Simulation summary

According to LAK, Sn2SiC [Pmn21] has a calculated E_gap of 0.00 eV.
At the PBE level, Y2Ga2AlInN6 [P1] shows an ε(0) of 13.2.
According to PBE+D3(BJ), Br substituting for S (site 3 of 3) in NbMoS3Se [P3m1] (1 in 12) has a unit-cell edge length a of 3.258 angstrom, a length of lattice vector c of 12.28 angstrom, an average nearest-neighbor distance at the 3-coordinate dopant site of 2.650 angstrom and a relative change in volume per atom of 1.437 %.
At the PBEsol+D3(BJ) level, the GeS2-II (110) surface (9.8 Å film) shows a VBM depth below vacuum of 6.32 eV.
At the revPBE+D3(BJ) level, a (111) surface slab of SrF2 (about 10 Å thick, with H for the outermost F) shows a VBM depth below vacuum of 5.52 eV.
At the SevenNet-0 (machine-learned potential) level, a neutral boron vacancy (site 12 of 12) in GaB6As [C2] (32-atom cell, from the pure elements) shows an E_f of 2.14 eV.
At the PET-OMat-S+D3(BJ) (machine-learned potential) level, PbMg5TeSSe4 [Cm] shows an average volume per atom of 28.2 A^3/atom.
As measured, the (111) surface of Pd (Fm-3m) has a work function of 5.67 eV ((111) face, from a review of measurements). According to r2SCAN, the Pd (111) surface (4.5 Å film) has an E_vac − EF of 5.21 eV.
At the MACE-MPA-0 (machine-learned potential) level, Mg2CdZn3O6 [Cm] shows a formation enthalpy of -1.89 eV atom⁻¹.
According to SevenNet-0 (machine-learned potential), Cu2Ti3CrS8 [R-3m] has an average volume per atom of 17.8 A^3/atom.
According to PBE+D3(BJ), PdTaNbSe6 [Cm] has an average volume per atom of 21.2 A^3/atom.
According to HSE06, a neutral sodium vacancy (11-fold site) in hexagonal Na3Bi [P63/mmc] (24-atom cell) (remark: doubtful: a missing or small moment may come from starting with too little spin, or none) has a total magnetic moment per cell of 0.000 Bohr magnetons and a largest local magnetic moment (spin contribution) of 0.005 Bohr magnetons.